Simulation summary

Experiment gives bulk Sb2Se3 (orthorhombic, Pnma) a smallest direct gap of 1.17 eV (298 K). Within HSE06, a 2D sheet of Sb<sub>2</sub>Se<sub>3</sub> (space group #62) (2L) is found to have a calculated smallest direct gap of 1.354 eV.
A sheet of WMoSe4 (space group Pmma) (1 layer) was studied in LDA, where its electron affinity equals 4.0 eV.
Within HSE03, the point defect V<sub>Se</sub><sup>0</sup> in a sheet of Sb<sub>2</sub>Se<sub>2</sub>Te (supercell size: 35 atoms) is found to have an ionization energy of 5.2 eV.
Within r2SCAN, the point defect Ti<sub>Ta</sub> in VTaC<sub>2</sub> (space group #166) (substituted fraction x = 1/7) is found to have a density of states within about 0.4 eV of the Fermi level of 0.412 states/eV per atom.
The (10-10) surface of 2H-SiC (space group P63mc) (13.3 Å film, hydrogen-capped) was studied in PET-OMAD-S (machine-learned potential), where its surface energy relative to the bulk and H2 molecules equals -0.026 J/m².
ordered W<sub>0.5</sub>Mo<sub>0.5</sub>Si<sub>2</sub>(100) (space group #12) (d<sub>slab</sub> = 3.9 Å) was studied in PET-OMAD-S (machine-learned potential), where its surface energy equals 2.4 J/m2.
The point defect v<sub>Ta</sub><sup>0</sup> (14-fold site) in Ta<sub>3</sub>V (space group #10) (-0.8% biaxial strain in the (001) plane (cubic {211}), 32-atom supercell) was studied in r2SCAN+SOC, where its density of states within about 0.4 eV of the Fermi level equals 1.275 states/eV per atom.
Within PBE, ordered Cd<sub>0.25</sub>Mg<sub>0.75</sub>O(010) (space group #8) (d<sub>slab</sub> = 6.7 Å) is found to have an ionization energy of 5.7 eV.
The point defect V<sub>Br</sub><sup>0</sup> in ordered NaCl<sub>0.75</sub>Br<sub>0.25</sub> (space group #71) ((100) biaxial strain ε = -0.75%, 32-atom cell, relative to the pure elements) was studied in PBE (remark: doubtful), where its defect formation energy equals 4.0 eV.
Experiment gives AgInSe2 (I-42d) a formation enthalpy of -241.8 kJ/mol. chalcopyrite AgInSe<sub>2</sub> (space group #122) was studied in r2SCAN+D4, where its energy of formation equals -0.5 eV/atom.
TiIrBr<sub>6</sub> (space group #15) was studied in rev-vdW-DF2, where its mean distance from Ti to its 6 nearest neighbours equals 2.581 Å.
δ-Al<sub>3</sub>Ni<sub>2</sub>(0001) (space group #164) (d<sub>slab</sub> = 4.9 Å) was studied in PBE+D2, where its work function equals 4.4 eV.
Cs2BrI (space group P4/mmm) was studied in MACE-MPA-0 (machine-learned potential), where its bulk modulus equals 11 GPa.
Within PET-OMat-S+D3(BJ) (machine-learned potential), the point defect Se<sub>Sb</sub><sup>0</sup> (site 1 of 5) in BiSb<sub>5</sub>Se<sub>3</sub>Te<sub>6</sub> (space group #1) (30-atom supercell, referenced to the pure elements) is found to have a defect formation energy of 0.9 eV.
Within PBE, TiRuAgAl (space group #216) is found to have a volume of 15 Å³/atom.
ScInAlN<sub>3</sub> (space group #156) was studied in LDA, where its lattice constant a equals 3.094 Å and its lattice constant c equals 7.537 Å.
In the lab, Cs3OCl (Pnma) shows a volume of 34.30 Å³/atom (diffraction). Cs<sub>3</sub>OCl (space group #194) was studied in LDA, where its volume equals 32 Å³/atom.
Within PBE, In<sub>2</sub>PN (space group #115) is found to have a bulk modulus of 82 GPa.
Within PBE, Ru<sub>2</sub>Ir(100) (space group #71) (d<sub>slab</sub> = 6.8 Å) is found to have a work function of 4.4 eV.
ordered Hf<sub>0.75</sub>Zr<sub>0.125</sub>Ti<sub>0.125</sub>O<sub>2</sub> (space group #38) was studied in PBEsol (remark: doubtful), where its mean electron mass equals 3.63 m_e.
Within PBE, ordered Cd<sub>0.5</sub>Zn<sub>0.5</sub>S<sub>0.5</sub>Se<sub>0.5</sub> (space group #156) is found to have a volume of 25 Å³/atom.
Within PBE+D3(BJ), a sheet of α-MgCl2 (space group R-3m) (1 layer) is found to have an electron affinity of 2.1 eV.
The point defect Re<sub>Mo</sub> in Mo (x_Re = 12.5%) was studied in WC, where its density of states within about 0.4 eV of the Fermi level equals 0.747 states/eV per atom.
In the lab, Fe (α, Im-3m) shows a vacancy formation energy of 1.6 eV (ferromagnetic). The point defect V<sub>Fe</sub><sup>0</sup> in Fe (space group #139) ((001) biaxial strain ε = -1%, 32-atom cell, relative to the pure elements) was studied in SevenNet-l3i5 (machine-learned potential), where its defect formation energy equals 1.3 eV.